ScTlSSe (P-6m2)
functional: optB88-vdW
computed smallest direct gap: 1.497 eV

Pt (P6₃/mmc, #194)
functional: HSE
remark: doubtful: it includes the strain energy of another functional's geometry
E − E_fcc: 40.26 meV atom⁻¹

Sn₄Cd₂Se₅Te (P3m1, #156)
functional: LDA
formation enthalpy: -0.36 eV/atom

A15 SnV₃, +1% biaxial strain in (001), no Poisson relaxation
functional: MS1
average DOS within approximately ±0.2 eV of the Fermi level: 1.399 states/eV per atom
strain energy Es: 3.520 meV atom⁻¹
half-trace of the in-plane stress tensor (compression negative): 4.214 GPa

AgCsPo (P4/nmm, #129)
functional: HSE
a-axis length: 5.197 Å
unit cell dimension c: 8.630 Å
volumetric mass density: 6.407 g cm⁻³
average nearest-neighbor distance ⟨dNN⟩: 3.308 Å
shortest bond length from Ag to its first coordination sphere: 3.044 Å
maximum first-shell bond length around silver: 3.044 Å

RuWV₃Ta (Imm2, #44)
functional: r²SCAN
volumetric mass density: 11.84 g cm⁻³
average nearest-neighbor distance ⟨dNN⟩: 2.634 Å
a-axis length: 4.318 Å
unit-cell parameter b: 4.324 Å
unit cell dimension c: 18.59 Å
average distance d_avg from Ta to the 14 nearest atoms: 2.840 Å

Fe₃Ge (Fm3̄m, #225), ε_biax = +3% in the (110) plane
functional: LDA
total magnetic moment per atom: 1.34 μB/atom
experimental value: unstrained Fe3Ge (Fm-3m): saturation moment per atom = 1.323 μB (saturation magnetisation)

Rb2Ca2SbBi (P4mm), +3% uniaxial strain along [100]
functional: r²SCAN
εs: 11.5

Ti₂LaSi₄ (I4/mmm, #139)
functional: r²SCAN
volume: 17.2 Å3/atom

TiMgBaSe₄ (P4/nbm, #125)
functional: GGA-PBEsol
c13: 13.49 GPa
c33: 63.02 GPa
c44: 6.68 GPa
polycrystalline Poisson's ratio ν (Hill average): 0.316
longitudinal wave velocity of the polycrystalline aggregate: 3.169 km/s
transverse wave speed cT in a polycrystalline solid: 1.644 km/s

CrRbS₂ (R3m, #160)
functional: r²SCAN
CBM effective mass: 0.58 m₀

SrBrI (P4/nmm, #129)
functional: r²SCAN
a-axis length: 5.026 Å
unit cell dimension c: 8.349 Å
volumetric mass density: 4.636 g cm⁻³
average nearest-neighbor distance ⟨dNN⟩: 3.223 Å

In₃AlNP₃ (Cm, #8), shear strain of +2.4% between the [100] and [010] directions
functional: r²SCAN
remark: without LO-TO splitting
highest optical phonon frequency at Γ: 661 cm⁻¹

double perovskite NbScBa₂O₆, under 4 GPa
functional: PBE0
computed band gap Eg: 5.01 eV

Al₇Nb (P2/m, #10)
functional: GGA-PBEsol
compression modulus: 103 GPa

Ag₃As₁₁ (Cm, #8)
functional: r²SCAN
lowest optical-branch frequency at the BZ center (negative for an imaginary mode): 37.60 cm⁻¹